Calculated properties

We ran r2SCAN+rVV10 on CoI3 (C2/m) (-0.8% uniaxial deformation along [010]) and found that its volume is 30.9 Å³/atom.
We ran r²SCAN on MnIn2SnO6 (R3) (+1.5% (10-10) biaxial strain) and found that its volume is 12.6 Å³/atom.
We ran r²SCAN on Ir3Pd5 (P4/mmm) and found that its volume is 14.7 Å³/atom.
We ran rVV10 on MoTaS4 (Pmmn) and found that its volume is 19.3 Å³/atom.
When Sn2Pt3S5Se5 (P3m1) is calculated with rev-vdW-DF2, the volume is 21.5 Å³/atom.
We ran r²SCAN on PtTl2F6 (P-3m1) (+3% uniaxial deformation along [1-100]) and found that its volume is 16.3 Å³/atom.
When LiBi (R-3m) is calculated with r²SCAN, the volume is 24.0 Å³/atom.
We ran r²SCAN on Al10N8AsP (C222) and found that its volume is 12.1 Å³/atom.
As measured, WN (P-6m2) has a volume of 10.23 Å³/atom (diffraction). When WN (Pnma) is calculated with mBEEF, the volume is 9.9 Å³/atom.
We ran SevenNet-l3i5 (machine-learned potential) on MnFeCo2Pt6 (P21/m) (remark: not the ground state) and found that its volume is 14.2 Å³/atom.
When ScTiSnN (P-3m1) is calculated with r²SCAN, the volume is 15.7 Å³/atom.
When AuPd5Sn6 (P-3m1) is calculated with r²SCAN, the volume is 20.6 Å³/atom.